DFT results

V3W2Al (P4/mmm), neutral V-on-Al antisite, 24-atom cell
functional: DFT (r2SCAN)
density of states within about 0.4 eV of the Fermi energy: 0.861 states/eV per atom

Nb2WCo9 (P4/mmm), Mo substituting for Nb, 1 in 8
functional: DFT (r2SCAN)
density of states within about 0.4 eV of the Fermi energy: 0.780 states/eV per atom

Sr2CaAu2 (P4/mbm, no. 127), Ta atom occupying a Ca lattice site, substitution level 1/6
functional: hybrid DFT (HSE06)
density of states within about 0.4 eV of the Fermi energy: 0.545 states/eV per atom

Fe3Ge (Pm-3m)
functional: vdW-DF-cx
density of states within about 0.4 eV of the Fermi energy: 0.942 states/eV per atom
spin polarization near the Fermi level: -54.02 %
maximum spin magnetic moment on a single atom: 2.108 Bohr magnetons
experiment: ordered moment = 2.2 μB (for Fe, by magnetisation measurements)

C15 NbCr2 (Fd-3m), Zr substituting for Nb, 1 in 8
functional: hybrid DFT (HSE06)
density of states within about 0.4 eV of the Fermi energy: 0.602 states/eV per atom

Y10Sn3As3 (P-62m, no. 189), neutral Sn antisite on the As site, calculated in a cell of 32 atoms
functional: DFT (r2SCAN)
density of states within about 0.4 eV of the Fermi energy: 0.641 states/eV per atom

MgTa3B8 (P6/mmm, no. 191), neutral H in an interstitial position, calculated in a cell of 48 atoms
functional: r²SCAN+SOC
density of states within about 0.4 eV of the Fermi energy: 0.207 states/eV per atom

LuPtAs (P6_3/mmc, no. 194), Ni atom occupying a Pt lattice site, substitution level 1/12
functional: DFT (PBEsol)
density of states within about 0.4 eV of the Fermi energy: 0.300 states/eV per atom

delta-AuSn (P6_3/mmc, no. 194), Y atom occupying an Au lattice site, substitution level 1/16
functional: optB88-vdW
density of states within about 0.4 eV of the Fermi energy: 0.387 states/eV per atom

D03 Cu3Al
functional: OFR2
density of states within about 0.4 eV of the Fermi energy: 0.274 states/eV per atom

B2 rhodium aluminide (Pm-3m, no. 221), Li atom occupying a Rh lattice site, substitution level 1/32
functional: DFT (PBEsol)
density of states within about 0.4 eV of the Fermi energy: 0.307 states/eV per atom

Ti5Se8 (C2/m, no. 12), S atom occupying a Se lattice site (site 3 of 3), substitution level 1/16
functional: optB88-vdW
density of states within about 0.4 eV of the Fermi energy: 0.707 states/eV per atom

iridium(IV) oxide (Pa-3, no. 205), H atom occupying an O lattice site, 12.5% H doping
functional: LAK
density of states within about 0.4 eV of the Fermi energy: 0.490 states/eV per atom

TaSn3S6Se2, freestanding sheet
functional: DFT (PBEsol)
density of states within about 0.4 eV of the Fermi energy: 0.168 states/eV per atom

CoAu5InSn (Pm, no. 6)
functional: hybrid DFT (HSE06)
density of states within about 0.4 eV of the Fermi energy: 0.260 states/eV per atom
spin polarization near the Fermi level: -4.65 %
maximum spin magnetic moment on a single atom: 1.996 Bohr magnetons

D019 Fe3Ga, Ag atom occupying a Fe lattice site, 16.7% Ag doping
functional: rMS-RPBEl
density of states within about 0.4 eV of the Fermi energy: 0.537 states/eV per atom
spin polarization near the Fermi level: -27.62 %
net spin magnetic moment per cell: 11.93 Bohr magnetons
maximum spin magnetic moment on a single atom: 2.480 Bohr magnetons